First-principles data

| Compound | Space group | System | measured | Functional | Result |
|---|---|---|---|---|---|
| HfSiC2 | P3m1 | - | - | r²SCAN | ΔEf 0.27 eV per atom |
| SrLaFeO4 | Cmcm | - | - | r²SCAN | magnetization M 0.00 μB/atom |
| wurtzite GaN | P63mc | - | volume = 11.52 Å³/atom (diffraction) | PBE+D3 | V/N 11.7 Å³/atom |
| YBCO (YBa2Cu3O7) | - | +2% uniaxial strain along [100] | - | PET-MAD-S 1.6 (machine-learned potential) | strain energy Es 2.991 meV atom⁻¹; uniaxial stress (tension positive) 3.537 GPa |
| Pb2SSe | R-3m | +1.5% biaxial strain in the (0001) plane | - | GGA-PBEsol | V/N 27.4 Å³/atom |
| ordered LiTa0.5Nb0.5S3 | R3 | -2% biaxial strain in the (0001) plane | - | GGA-PBE | effective mass of electrons 0.61 mₑ |
| HfSnS4 (hafnium tin sulfide) | P-4m2 | - | - | vdW-DF | ΔEf -1.02 eV per atom |
| Pd | Fm-3m | - | volume = 14.71 Å³/atom (diffraction) | GFN1-xTB (tight binding) | V/N 15.8 Å³/atom |